Simulation summary

[DFT-HSE06] Na3H2F (No. 139): calculated band gap = 5.07 eV
[OFR2] cubic perovskite BaFeO3, at 1.5 GPa: calculated band gap = 0.00 eV
[HISS] YCo2NiB (P4/mmm), on the lattice of YRh2NiB: calculated band gap = 0.00 eV
[optB88-vdW] CrMn2Ni (No. 123), +1.5% uniaxial strain parallel to [100] (remark: doubtful): calculated band gap = 0.00 eV
[WC] Ti6In2N (No. 164): calculated band gap = 0.00 eV
[DFT-HSE06] Hf3Zr2TiSn2 (No. 69): calculated band gap = 0.00 eV
[DFT-HSE06] ordered Hf0.5Ti0.5Li (No. 99): calculated band gap = 0.00 eV
[DFT-HSE06] silica (SiO2) (No. 14), under biaxial strain of +1.5% in the (100) plane, other dimensions fixed: calculated band gap = 7.43 eV [expt.: unstrained SiO2 (amorphous, fused silica): band gap 9.0 eV (298 K)]
[DFT-HSE06] Ta2WSiC4 (No. 156), -1.6% (0001) biaxial strain: calculated band gap = 0.00 eV
[DFT-HSE06] chalcopyrite-type zinc tin phosphide: calculated band gap = 1.76 eV [expt.: band gap 1.45 eV (chalcopyrite)]
[M05] epsilon-indium monoselenide: calculated band gap = 2.11 eV [expt.: band gap 1.31 eV (4 K, near-band-edge photoluminescence peak)]
[PBEsol+D3] InGa3Te3S (No. 156), at 1.5 GPa: calculated band gap = 0.25 eV
[DFT (LDA)] Ba4As2HBr (No. 166): calculated band gap = 1.13 eV
[DFT (LDA)] Pd3Cu (No. 25): calculated band gap = 0.00 eV
[HISS] V5Al (Cmmm): calculated band gap = 0.00 eV
[GW (G₀W₀@HSE06)] Cu3TaS3Te (No. 160): calculated band gap = 2.81 eV
[DFT (LDA)] W2Sn2SSe7 (P3m1): calculated band gap = 0.00 eV
[HSE12s] TaTiNi2Ge4 (P4mm), at 10 GPa: calculated band gap = 0.00 eV
[WC] LiZrPtGa (F-43m): calculated band gap = 1.38 eV
[LAK] Na2BiInTe4 (No. 10): calculated band gap = 0.47 eV
[HISS] In4N2PAs (I-42m): calculated band gap = 0.00 eV
[DFT (LDA)] NaSr2AcSe4 (P2/m): calculated band gap = 1.39 eV
[AM05] Ba2LaTaO6 (No. 148), +2.4% (10-10) biaxial strain: calculated band gap = 3.50 eV
[DFT-HSE06] TiCu (No. 51) (remark: doubtful: it relaxed to a cell whose proportions differ from the given one's by over 8%): calculated band gap = 0.00 eV